DFT (r2SCAN) predicts that rhombohedral AgSbTe₂ has a volume of 28.3 Å³ per atom. Measurements on AgSbTe2 (P4/mmm) find a volume of 27.91 Å³/atom (293 K, diffraction).
DFT-PBEsol predicts that Mo10B4AsP (I422) (+1% uniaxial strain along [100]) has a volume of 12.4 Å³ per atom.
DFT (r2SCAN) gives rhombohedral Pb₃MgSe₄ (R-3m) a volume of 27.2 Å³ per atom.
DFT (LDA) predicts that PdSe2 (Pa-3) has a volume of 18.9 Å³ per atom. Measurements on PdSe2 (Pbca) find a volume of 21.20 Å³/atom (diffraction).
MACE-MPA-0 (machine-learned potential) predicts that tetragonal Ag₁₂NiIn₃ (P4/mmm) (uniaxially strained by +2.4% along [001]) has a volume of 18.4 Å³ per atom.
DFT-PBEsol gives Cr2TaMoC4 (Pmm2) (Pmm2 order with 22% unlike pairs) a volume of 9.5 Å³ per atom.
MACE-MPA-0 (machine-learned potential) predicts that monoclinic AgGe₂Te₃ (C2/m) (atomic ordering with Immm symmetry) has a volume of 26.4 Å³ per atom.
r2SCAN+SOC gives cubic NbPt₃ (Pm-3m) a volume of 15.7 Å³ per atom. Measurements on NbPt3 (P21/m) find a volume of 15.35 Å³/atom (diffraction).
DFT (r2SCAN) predicts that orthorhombic NbVN₂ (Pmm2) (uniaxially strained by +0.5% along [010]) has a volume of 9.8 Å³ per atom.
CHGNet 0.3.0 (machine-learned potential) gives CoRh3Bi4P4 (P1) (-3% biaxial strain in the (100) plane) a volume of 19.6 Å³ per atom.
hybrid DFT (HSE06) predicts that rhombohedral In₇GaP₅Sb₃ (R3m) (+1.5% (0001) biaxial strain) has a volume of 28.9 Å³ per atom.
BEEF-vdW predicts that trigonal MoSTe (P3m1) has a volume of 22.8 Å³ per atom.
r2SCAN+D4 gives rhombohedral LaAlP₂O₆ (R-3m) a volume of 11.4 Å³ per atom.
DFT (r2SCAN) gives orthorhombic Nb₃B₄ (Immm) (uniaxially strained by +3.6% along [100]) a volume of 10.7 Å³ per atom. When unstrained Nb3B4 (Immm) is measured, the volume is 10.97 Å³/atom (diffraction).
DFT-PBEsol predicts that Hg4Cu3 (I4/mmm) has a volume of 16.8 Å³ per atom.
DFT-PBEsol gives cubic MgFe₂O₄ (Fd-3m) (remark: not the ground state) a volume of 10.5 Å³ per atom. Experiment gives MgFe2O4 (Fd-3m) a volume of 10.43 Å³/atom (diffraction).
DFT-PBEsol gives rhombohedral CuInSn₂O₆ (R3) (uniaxially strained by -2% along [11-20]) a volume of 12.4 Å³ per atom.
DFT (r2SCAN) gives monoclinic CdSnAsP (C2) a volume of 26.9 Å³ per atom.
HSE12 gives trigonal ZnBiP (P3m1) a volume of 21.3 Å³ per atom.
DFT-PBEsol predicts that Pb4CdS2Se3 (R3m) has a volume of 26.0 Å³ per atom.
r2SCAN+D3(BJ) predicts that monoclinic C₉H₃Cl₂NO₂S (C2/c) has a volume of 12.9 Å³ per atom. As measured, C9H3Cl2NO2S (C2/c) has a volume of 13.11 Å³/atom (120 K, diffraction).
r2SCAN+SOC predicts that rhombohedral MgHf₂Pt₄Zn (R-3m) has a volume of 16.6 Å³ per atom.
hybrid DFT (HSE06) gives monoclinic Rb₂PdSSe (Cm) a volume of 28.2 Å³ per atom.
DFT-PBEsol predicts that Hf4NiAs (P4/mcc) has a volume of 18.1 Å³ per atom.